Experimentally, unstrained BaS (NaCl type, Fm-3m) has a smallest direct gap of 3.94 eV (single crystal, 2 K, direct gap at X point). At the GW (G0W0@PBE) level, BaS (Fm-3m) (on the lattice of SrS) shows a theoretical minimum vertical band gap of 2.766 eV.
Experimentally, unstrained CsBr (Pm-3m) has a band gap of 7.3 eV. According to DFT (PBEsol), CsBr (Fm-3m, No. 225) (on the lattice of CsI) has a theoretical minimum vertical band gap of 3.945 eV.
In the lab, MgZn2O3 (alloy, P63mc) shows a band gap of 3.99 eV (film, optical transmission). According to HSE06@PBE, MgZn2O3 (I-4m2, No. 119) has a theoretical minimum vertical band gap of 3.237 eV.
Experimentally, LaScO3 (Pnma) at ambient pressure has a band gap of 6.0 eV (onset of optical conductivity). According to B3LYP, LaScO3 (P-6m2, No. 187) (at 3 GPa) has a theoretical minimum vertical band gap of 3.776 eV.
According to DFT (PBE), CdSnF6 (R-3, No. 148) has a theoretical minimum vertical band gap of 3.845 eV.
As measured, ZnO (P63mc) has a band gap of 3.44 eV. At the PBE0@PBE level, zincite (ZnO) shows a theoretical minimum vertical band gap of 3.286 eV.
According to DFT (PBEsol), InBN2 (P-4m2) (-2% biaxial strain in the (001) plane) has a theoretical minimum vertical band gap of 0.703 eV.
According to HSE06 hybrid DFT, BGaAs2 (P-4m2, No. 115) has a theoretical minimum vertical band gap of 1.375 eV.
According to PBE0, AlBPSb (P3m1, No. 156) (at 3 GPa) has a theoretical minimum vertical band gap of 2.802 eV.
At the PBE+D3(BJ) level, Zn2STe (R3m, No. 160) (+0.75% biaxial strain in the (0001) plane) shows a theoretical minimum vertical band gap of 0.390 eV.
Measurements on unstrained SiO2 (P42/mnm) find an optical gap of 8.75 eV (single crystal, 290 K, optical absorption threshold). According to DFT-LDA, quartz (SiO2) (P3_121, No. 152) (+2% biaxial strain in the (0001) plane) has a theoretical minimum vertical band gap of 5.896 eV.
In experiments on TlInSe2 (I4/mcm), the smallest direct gap is 1.36 eV (TlSe type, single crystal, forbidden direct transition fit, optical absorption). At the GW (G0W0@PBE) level, TlSe-type TlInSe2 shows a theoretical minimum vertical band gap of 1.354 eV.